First-principles data

With DFT-HSE06, we obtain for the (100) surface of Ir-Al compound IrAl3 in P4_2/mnm, No. 136 (6.5 Å slab) a workfunction of 4.37 eV.

With AM05, we obtain for a neutral W vacancy defect (VW) (site 1 of 2) in tantalum tungsten chromium nitride TaW2CrN4 in P1, No. 1 (32-atom supercell) an electronic DOS in a window of about ±0.4 eV centered on the Fermi energy of 0.426 states/eV per atom, an electron spin polarization in an energy window around E_F of 6.44 %, a net magnetic moment of the simulation cell (spin only) of 0.621 μ_B and a largest local magnetic moment (spin contribution) of 1.672 μ_B.

With DFT-PBEsol, we obtain for a neutral native P interstitial (P_i) in ordered AlP0.8Sb0.2 in I-4, No. 82 (40-atom supercell) a net magnetic moment of the simulation cell (spin only) of 1 μ_B and a largest local magnetic moment (spin contribution) of 0.234 μ_B.

With DFT-HSE06, we obtain for a neutral Ge vacancy defect (VGe) in ordered Ti2Ge0.5Si0.5 in P4/mcc, No. 124 (24-atom cell, μ_i = μ_i(pure element)) (remark: doubtful: it includes the strain energy of another functional's geometry) a defect formation enthalpy ΔH_f of 3.01 eV.

With EV93, we obtain for copper metavanadate in P-1, No. 2 a largest local magnetic moment (spin contribution) of 0.582 μ_B. When CuV2O6 (P-1) is measured, the ordered moment is 0.7 μB (triclinic, for Cu, 0 K, powder neutron diffraction with NMR extrapolation).

Calculations on Sn substituting for In (site 3 of 4) in In4AlP4As in Imm2 (1 in 12) with r2SCAN+D3(BJ)-ATM yield a substitution energy of 1.58 eV.

With DFT-PBEsol, we obtain for Mg2ZnBN3 in P63/mmc (remark: doubtful) an orientationally averaged electronic relative permittivity ε_r,∞ of 4.926 and a polarization-averaged long-wavelength refractive index of 2.220.

With DFT-PBEsol, we obtain for the (010) surface of silver tin chromium selenide AgSnCrSe3 in Cmcm, No. 63 (7.2 Å slab) a net spin moment of 0.50 Bohr magnetons per atom.